1. hexagonal LiO (P63/mmc), Ta substituting for Li (site 2 of 2), 1 in 16: SCAN+rVV10 largest atomic spin magnetic moment 0.362 Bohr magnetons
2. triclinic WCuO4: Hartree-Fock (remark: not the ground state) largest atomic spin magnetic moment 0.950 Bohr magnetons; vs measured: ordered moment = 0.67 μB (triclinic cuproscheelite, for Cu)
3. NaNpCO5 (Pmn21): r2SCAN meta-GGA largest atomic spin magnetic moment 2.160 Bohr magnetons
4. RuLaBa2O6 (R-3): DFT (PBEsol) (remark: not the ground state) largest atomic spin magnetic moment 1.666 Bohr magnetons; vs measured: RuLaBa2O6 (P-1): ordered moment = 1.96 μB (powder, for Ru, neutron diffraction)
5. CoMnO4 (Imma), (110) face, 8.0 Å thick film: HISS largest atomic spin magnetic moment 2.844 Bohr magnetons
6. VHfO4 (P2_1/c), (001) face, 14.6 Å thick film: r2SCAN meta-GGA largest atomic spin magnetic moment 1.538 Bohr magnetons
7. CuAg2Co (Pmm2), substitutional Mn on the Cu site (Mn_Cu), dopant: Mn, 25%: HSEsol largest atomic spin magnetic moment 4.418 Bohr magnetons
8. rhombohedral perovskite CrLaO3: r2SCAN meta-GGA largest atomic spin magnetic moment 2.743 Bohr magnetons; vs measured: CrLaO3 (perovskite, Pnma): ordered moment = 2.8 μB (for Cr)
9. VMg5O6 (C2/m), (010) face, 13.4 Å thick film: r2SCAN meta-GGA largest atomic spin magnetic moment 2.373 Bohr magnetons
10. Mn2FeNi (I-4m2): r2SCAN meta-GGA (remark: doubtful: a reported test of magnetic order or of stability may not show what is said of it) largest atomic spin magnetic moment 3.644 Bohr magnetons
11. MoKPO5Cl (P4/nmm), substitutional Se on the P site (Se_P), 1 in every 4 substituted: HSE06 hybrid DFT (remark: doubtful: the result may have an error that comes from the set-up or the analysis) largest atomic spin magnetic moment 0.495 Bohr magnetons
12. FeCd4OTe4 (I-4): HSE06 hybrid DFT largest atomic spin magnetic moment 3.506 Bohr magnetons
13. VFeO4 (I-4m2): r2SCAN meta-GGA largest atomic spin magnetic moment 3.793 Bohr magnetons; vs measured: VFeO4 (P-1): ordered moment = 4.51 μB (for Fe, the largest of three sites, along the ellipse's major axis, at 2 K, by neutron diffraction)
14. CrIn2ScO6 (R3): WC largest atomic spin magnetic moment 2.581 Bohr magnetons
15. ordered K0.5Na0.5RuO3 (C2/c): SOGGA (remark: not the ground state) largest atomic spin magnetic moment 0.598 Bohr magnetons
16. NbOBrI2 (C2), neutral missing I atom (v_I) (site 1 of 2), supercell of 30 atoms: rVV10 (remark: doubtful: differences from other cells or methods may come from unequal k-meshes, smearings or other settings) largest atomic spin magnetic moment 0.189 Bohr magnetons
17. Cr2TeO6, (001) surface slab, with a thickness of about 9 Å: DFT-LDA largest atomic spin magnetic moment 2.738 Bohr magnetons
18. Np2NSb (R-3m), (11-20) face, 5.0 Å thick film: DFT-LDA (remark: doubtful: the result may have an error that comes from the set-up or the analysis) largest atomic spin magnetic moment 3.041 Bohr magnetons
19. MnNiSe2O8 (P-3m1), neutral Se vacancy, 36-atom cell: r2SCAN+rVV10 (remark: not the ground state; doubtful: the result may have an error that comes from the set-up or the analysis) largest atomic spin magnetic moment 3.312 Bohr magnetons
20. La2O3-type U2N3: HSE03 largest atomic spin magnetic moment 1.245 Bohr magnetons
21. MoCuO4-III (P-1), (010) face, 9.7 Å thick film: HSE06 hybrid DFT (remark: not the ground state; doubtful: two programs disagree under PBEsol) largest atomic spin magnetic moment 0.782 Bohr magnetons
22. Mg4Ba8AsO11 (C2): r2SCAN+D4 (remark: doubtful) largest atomic spin magnetic moment 0.174 Bohr magnetons
23. ordered In0.4Al0.6As0.8Sb0.2 (I-4m2), neutral antisite Al on the As sublattice (Al_As) (site 1 of 2), supercell of 30 atoms: DD-RSH-CAM largest atomic spin magnetic moment 0.000 Bohr magnetons
24. MnBiNbO5 (P1): DFT (PBEsol) largest atomic spin magnetic moment 4.103 Bohr magnetons